DFT results

According to PBE, AuSr (Pm$\bar{3}$m, #221) has a magnetization M of 0.00 Bohr magnetons per atom.
According to r2SCAN+rVV10, ScSr$_{2}$O$_{3}$Cl (P4/nmm, #129) has a magnetization M of 0.00 Bohr magnetons per atom.
At the r2SCAN level, PbNi$_{2}$Sc$_{2}$ (Cmmm, #65) shows a volumetric mass density of 7.68 g/cc, an energy relative to competing phases of 6 meV per atom, a cohesion energy of 4.53 eV per atom and an electronic DOS g(E$_{F}$) of 0.62 per eV per atom.
According to VASP (PBE), antimony in copper at +1 GPa and 250 °C (remark: positive pressure is hydrostatic tension) has a relaxation volume of the impurity atom of 12.3 Å3, an effective attempt frequency of 3.14 THz, a Q (impurity diffusion) of 1.34 eV and a log₁₀[D$_{solute}$/(cm² s⁻¹)] of -14.98.
At the HSE06+D3 level, PCl5 (P4/n) shows a magnetization M of 0.00 Bohr magnetons per atom.
At the DFT code (PBEsol) level, GaN defect structure 238781 (atoms added: 1 F, 1 Mg and 2 H, atoms removed: 1 Ga and 1 N, charge: +1) shows an energy relative to the initial configuration of -2.05 eV.
According to r2SCAN, the (110) surface of HfOs (Pm-3m) has a γ$_{surf}$ of 2.84 J m⁻².
At the PBEsol level, TiN on nitride planes Al·Al·Al·Al·Al·Al·Al·Ga·Ga·Ga·Ga on GaN at −1% strain, In in channel plane 3 (remark: planes in order from the GaN) shows a sheet carrier density n$_{s}$ of 12.5 10¹²/cm², an averaged barrier height φ$_{avg}$ of 1.74 eV, a smallest buckling amplitude among the nitride planes of 0.58 angstrom, an electron gas depth of 5.73 angstrom and a subband level spacing ΔE$_{sub}$ of 1.03 eV.
At the HSE06 level, Ba2HfS4 (I4/mmm) shows a calculated band gap of 1.63 eV.
According to r2SCAN, the (001) surface of La2AuSi (Amm2) has a γ$_{surf}$ of 0.66 J m⁻².
According to r2SCAN+rVV10, perovskite-type Rh$_{3}$YB (Pm$\bar{3}$m, #221) has a mean atomic volume of 14.4 Å³/atom. Experimentally, Rh3YB (Pm-3m) has a volume of 14.44 Å³/atom (diffraction).
At the RPBE with the computational hydrogen electrode level, the (111) surface of iridium strained by +0.4% shows a η(ORR) of 0.846 V and a hydrogen evolution overpotential of 0.11 V.